Q: What does HSE12 give for Mg3Cu2In (P4/mmm, #123) (remark: doubtful: this method may have relaxed the cell to another structure than the given one)?
A: The lowest zone-center optical phonon frequency (negative if imaginary) is 67.46 cm-1.

Q: What does r2SCAN meta-GGA give for Ba6InGaO10 (I-42m, #121)?
A: The volumetric mass density is 6.075 g/cc, the avg. NN distance rNN is 2.272 Å, the lattice parameter a is 7.243 Å, the lattice parameter c is 12.18 Å, the average distance from Ga to its 4 nearest neighbors is 1.861 Å and the average distance from In to its 4 nearest neighbors is 2.028 Å.

Q: What does r2SCAN meta-GGA give for RbVOBrCl3 (P1, #1) (remark: doubtful)?
A: The electron effective mass m* is 3.13 m₀.

Q: What does SCAN give for L12 PtCu3 (external pressure of 3 GPa)?
A: The density of states within about 0.2 eV of the Fermi energy is 0.480 states/eV per atom.

Q: What does rev-vdW-DF2 give for FeNi3Al4 (P4/mmm) (+2.4% biaxial strain in the (100) plane)?
A: The density of states within about 0.2 eV of the Fermi energy is 0.603 states/eV per atom, the E_strain is 10.37 meV atom⁻¹ and the average in-plane stress (tensile positive) is 5.687 GPa.

Task: estimate the HSE06 hybrid DFT result for Ta2O5 (Cmmm, #65) (external pressure of 9 GPa).
Answer: calculated Eg^dir 4.389 eV
Measurements on Ta2O5 (Amm2) at ambient pressure find a band gap of 4.0 eV (powder, diffuse reflectance).

Q: What does PET-OMAD-S (machine-learned potential) give for Sc2C (Fd-3m, #227)?
A: The polycrystalline shear modulus in the Voigt-Reuss-Hill approximation is 41.05 GPa, the isotropic Young's modulus in the Voigt–Reuss–Hill (VRH) scheme is 104.2 GPa, the single-crystal elastic constant C11 is 111.8 GPa, the single-crystal elastic constant C12 is 56.86 GPa, the single-crystal elastic constant C44 is 53.75 GPa and the Hill-averaged Poisson ratio is 0.269.

Task: estimate the r2SCAN meta-GGA result for Ba2O2Te (C2/m, #12) (remark: doubtful).
Answer: average distance from the O site to its first coordination shell 1.481 Å

Q: What does DFT (PBEsol) give for Ta2NbAsP2 (Amm2, #38) ([001] axis strained by -3%, remaining dimensions unchanged)?
A: The density of states within about 0.2 eV of the Fermi energy is 0.153 states/eV per atom, the E_strain is 13.57 meV atom⁻¹ and the applied uniaxial stress (σ > 0 for tension) is -9.223 GPa.

Q: What does r2SCAN meta-GGA give for Nb2Ti2CN (Pm, #6)?
A: The density of states within about 0.2 eV of the Fermi energy is 0.439 states/eV per atom, the isotropically averaged Drude plasma energy is 2.986 eV and the mean ρ0 × λ over crystal directions is 18.41 10⁻¹⁶ Ω m².

Q: What does MS-PBEl give for NiGe (P2_13, #198) (remark: doubtful: the average over energy may be far from the value at the Fermi level itself, and can even change the other way)?
A: The density of states within about 0.2 eV of the Fermi energy is 0.397 states/eV per atom.

Task: estimate the r²SCAN+D3(BJ)+SOC result for Cu3AuAg8 (C2/m, #12).
Answer: density of states within about 0.4 eV of the Fermi energy 0.249 states/eV per atom

Q: What does DFT (PBEsol) give for YIn2AlN4 (Cmmm) (remark: doubtful: two programs disagree under PBEsol)?
A: The direction-averaged hole mass mh (harmonic mean) is 0.443 m₀.

Task: estimate the rVV10 result for Pt5Se6Te4 (P3m1, #156) (external pressure of 1.5 GPa).
Answer: lowest zone-center optical phonon frequency (negative if imaginary) 22.97 cm-1

Task: estimate the HSE06 hybrid DFT result for LaIrP (I41md).
Answer: calculated bandgap 0.00 eV
As measured, it has a band gap of 0 eV (a metal, no gap).

Q: What does SevenNet-0 (machine-learned potential) give for Na2BiInTe4 (P2/m, #10)?
A: The compression modulus is 26 GPa.